{"formula": "rhombohedral BaTiO3", "xc": "HSE", "calculated minimum direct energy gap [eV]": 4.130, "observed": "BaTiO3 (P4mm): smallest direct gap = 3.05 eV (298 K, optical absorption)"}
{"formula": "ordered In0.5Ga0.5Se", "sg": "Pmn2_1", "case": "at the lattice parameters of InGaS2", "xc": "HSE12s", "calculated minimum direct energy gap [eV]": 2.028}
{"formula": "TeO2", "sg": "Fdd2", "case": "(001)-plane biaxial strain: +2%", "xc": "TASK", "calculated minimum direct energy gap [eV]": 4.925, "observed": "unstrained TeO2 (alpha-TeO2 (paratellurite), P41212): smallest direct gap = 3.79 eV (powder, diffuse reflectance spectroscopy)"}
{"formula": "ordered BeHg2Te0.5Se2.5", "sg": "Cm", "case": "(001)-plane biaxial strain: -4.5%", "xc": "mBJ", "calculated minimum direct energy gap [eV]": 0.903}
{"formula": "NaIn2SbTe2", "sg": "I-4m2", "xc": "GGA-PBEsol", "calculated minimum direct energy gap [eV]": 0.246}
{"formula": "Mg3BN3", "sg": "P4/mmm", "case": "under 5 GPa pressure", "xc": "GGA-PBEsol", "calculated minimum direct energy gap [eV]": 0.376}
{"formula": "1T-HfS2", "sg": "P-3m1", "case": "uniaxial [11-20] strain of -4.5%", "xc": "GW (G₀W₀@LDA)", "calculated minimum direct energy gap [eV]": 2.463}
{"formula": "BaSrH3Br", "sg": "C2/m", "xc": "HSE", "calculated minimum direct energy gap [eV]": 3.075}
{"formula": "β-GaS", "sg": "P6_3/mmc", "case": "initial space group P63/mmc", "xc": "HSE06+D3(BJ)", "calculated minimum direct energy gap [eV]": 2.779, "observed": "smallest direct gap = 3.05 eV"}
{"formula": "LiHfPdGa", "sg": "F-43m", "xc": "GGA-PBEsol", "calculated minimum direct energy gap [eV]": 1.523}
{"formula": "ScZn2SbO6", "sg": "R3", "case": "uniaxial [0001] strain of +2.4%", "xc": "HSE", "calculated minimum direct energy gap [eV]": 4.420}
{"formula": "RbIrSe2", "sg": "R3m", "xc": "M11", "calculated minimum direct energy gap [eV]": 6.430}